Calculations on Mo₂RuIr₅Al₄ in I4/mmm with HSE06 yield a formation energy from the elements of -0.85 eV/atom. With GGA-PBEsol, we obtain for InGa₂BAs₄ in R3m (biaxially strained by -2.4% in the (0001) plane) a V/N of 20.9 Å^3/atom. Calculations on SrMgAgZn in R3m with WC yield a formation energy from the elements of -0.19 eV/atom. Calculations on MoSiGe in P3₂12 (+1.5% biaxial strain in (0001), no Poisson relaxation) with HISS yield a calculated smallest valence-to-conduction band gap at the same k-point of 1.082 eV, an E_strain of 9.342 meV/atom and a direction-averaged in-plane stress σip (positive for tension) of 6.955 GPa. With PET-OMat-S (machine-learned potential), we obtain for Sc₂In₂Ga₃N₇ in R3m a formation energy from the elements of -0.46 eV/atom. With GGA-PBEsol, we obtain for In₇PAs₆ in R3m (under an applied pressure of 8 GPa) a lowest zone-center optical phonon frequency (negative if imaginary) of 22.10 1/cm. Calculations on Rb₂Cu₂HfS₄ in C222 with PET-MAD-S 1.6 (machine-learned potential) (remark: without LO-TO splitting) yield a maximum zone-center phonon frequency (no LO-TO splitting) of 388 1/cm. Calculations on MgHfAs₂ in R3̄m with r2SCAN+SOC yield a V/N of 20.5 Å^3/atom. With GW (G0W0 from HSE06), we obtain for ZnSnP₂ in P4̄m2 a calculated smallest valence-to-conduction band gap at the same k-point of 1.534 eV. When ZnSnP2 (chalcopyrite, I-42d) is measured, the band gap is 1.45 eV. With r²SCAN, we obtain for Y2ZnAl in Immm an a of 5.074 angstrom, a lattice constant b of 5.077 angstrom, a c of 7.188 angstrom, a calculated density of 4.845 g/cm³, a mean distance to the closest neighbouring atom of 3.109 angstrom and a mean separation ⟨d⟩ between aluminum and its 8 closest neighbors of 3.110 angstrom. With MACE-MPA-0 (machine-learned potential), we obtain for Hf2InN in R-3m a GH of 64.58 GPa, a Young's modulus (Voigt–Reuss–Hill average) of 167.9 GPa, an elastic stiffness constant C11 of 225.8 GPa, an elastic stiffness constant C12 of 75.66 GPa, an elastic stiffness constant C13 of 103.3 GPa and an elastic stiffness constant C33 of 246.8 GPa. Calculations on Sn4S5Se3 in Pm with r2SCAN+D3(BJ) yield a calculated bandgap of 1.16 eV. In the lab, SnS1.25Se0.75 (alloy, P-3m1) shows an optical gap of 1.71 eV (300 K, piezoreflectance). With HSE06, we obtain for Hf₄WCr in P4/mmm a total magnetic moment per atom of 0.09 Bohr magnetons per atom. With TM, we obtain for ScPt₂Ga in P4/mmm a formation energy from the elements of -0.92 eV/atom. With vdW-DF3-opt1, we obtain for ordered P₂Se₀.₅S₀.₅ in P1̄ (remark: doubtful: it includes the strain energy of another functional's geometry) a formation energy from the elements of -0.02 eV/atom. With PBEsol+SOC, we obtain for LaAuMn₂ in R3m (remark: not the ground state) a total magnetic moment per atom of 1.85 Bohr magnetons per atom. With CHGNet 0.3.0+D3(BJ) (machine-learned potential), we obtain for LaIBr₂ in Cmc2₁ (+2% strain along [100], no Poisson relaxation) (remark: doubtful: it relaxed to a cell whose proportions differ from the given one's by over 8%) a lowest zone-center optical phonon frequency (negative if imaginary) of 30.68 1/cm. With LDA, we obtain for MgTl2SiSe4 in I-42m (+2% biaxial strain in the (001) plane) an E_strain of 3.776 meV/atom and a direction-averaged in-plane stress σip (positive for tension) of 1.214 GPa. With r²SCAN, we obtain for Au2InAlS2Se2 in C2 (-2% biaxial strain in the (010) plane) (remark: doubtful: two programs disagree under PBEsol) a lattice constant b of 12.00 angstrom, a c of 5.572 angstrom, a minimum first-shell coordination distance d_min of Au of 2.301 angstrom, a first-shell Au bond distance (max.) of 2.415 angstrom and a strain perpendicular to the (010) plane of 2.347 %. With GGA-PBEsol, we obtain for CsRb3Na4Se2Te2 in I4mm an electron effective mass m* of 0.22 m_0. With HSE12s, we obtain for Tl₂SrSnTe₄ in I4̄2m (remark: without LO-TO splitting) a maximum zone-center phonon frequency (no LO-TO splitting) of 182 1/cm. With BLYP, we obtain for Li₂GeSe₃ in Imm2 (remark: without LO-TO splitting) a maximum zone-center phonon frequency (no LO-TO splitting) of 326 1/cm. Calculations on InGa₆P₇ in Imm2 with LDA yield a calculated smallest valence-to-conduction band gap at the same k-point of 1.242 eV. Calculations on alpha-NaAlO₂ with r²SCAN yield an a of 2.863 angstrom, a c of 15.81 angstrom, a calculated density of 3.638 g/cm³ and a mean distance to the closest neighbouring atom of 2.030 angstrom. As measured, NaAlO2 (R-3m) has a = 2.868, c = 15.88 Å (α-NaFeO2 type, high-pressure form, synthesised at 110 kbar and 900 C) and a density of 3.61 g/cm³ (α-NaFeO2 type, high-pressure form, synthesised at 110 kbar and 900 C). With r²SCAN, we obtain for TiGe in P6₃/mmc a formation energy from the elements of -0.50 eV/atom. With GGA-PBEsol, we obtain for Sc₃Pd₂Mg₃Si in P6̄2m a formation energy from the elements of -0.52 eV/atom. Calculations on Sc₂GeSe in R3̄m (sheared by +3.38% between the [0001] and [11̄00] axes) with HSE06 yield a DOS within ~0.2 eV of EF of 0.122 states/eV per atom, an E_strain of 4.793 meV/atom and a shear stress τ of 2.203 GPa. Calculations on YGdAl₄ in F4̄3m with r²SCAN yield a V/N of 20.3 Å^3/atom. With GGA-PBEsol, we obtain for CrFeCoPb in F4̄3m (in the CrFeCoGe lattice) a total magnetic moment per atom of 0.76 Bohr magnetons per atom. With GGA-PBEsol, we obtain for Zr₃Cu₄Si₂ in P6̄2m a calculated bandgap of 0.00 eV. With AM05, we obtain for Hg3ZnSe2Te2 in Pmm2 a formation energy from the elements of -0.28 eV/atom. With r²SCAN, we obtain for Au₃AlGa₂O₆ in C2/m (remark: doubtful) a directionally averaged hole effective mass (harmonic mean) of 0.403 m_0.